r²SCAN+rVV10 predicts that zirconium sulfide (Zr5S2) in C2/c has a bulk modulus B of 129 GPa.
r2SCAN gives the (116) surface of ScMn2Al5 in I4/mmm a work function φ of 4.09 eV.
HSE06+D3 predicts that Cu2ZnSnTeSe3 in P1 has a net magnetic moment μ of 0.00 μB/atom.
rev-vdW-DF2 predicts that Ta3Se2 in I4/mmm has a V/N of 19.4 Å³/atom.
r2SCAN gives indium aluminum nitride (InAl2N3) in P63mc a volumetric mass density of 4.84 g/cm³, a formation energy with respect to competing phases of 115 meV per atom and a cohesive energy of the solid of 5.00 eV/atom.
r2SCAN gives the (111) surface of Pd3Cd in I4/mmm a surface energy σ of 1.45 J m-2.
r2SCAN predicts that a (121) slab of hafnium nickel germanide (Hf3Ni4Ge4) in Immm has a ΔE_CO* (r2SCAN) of -1.964 eV.
HSE06 predicts that Pr17Dy6SbO36 in P1 (remark: 4f levels left out) has a calculated E_gap of 4.40 eV.
r2SCAN predicts that the (116) surface of ZnSiSb2 in I-42d has a surface energy σ of 0.63 J m-2.
r2SCAN predicts that the (110) surface of BaGaN in C2/m has a work function φ of 1.89 eV.
DD-r²SCANH with spin-orbit coupling gives powellite (calcium molybdate) a calculated E_gap of 6.08 eV. Measurements on it find a band gap of 3.79 eV (tetragonal scheelite, powder, UV-vis diffuse reflectance).
PET-MAD gives the (110) surface of Cs2NiO2 in I4/mmm a ΔE_ads of undissociated CH4 (relaxed and computed with an ML potential) of -0.25 eV.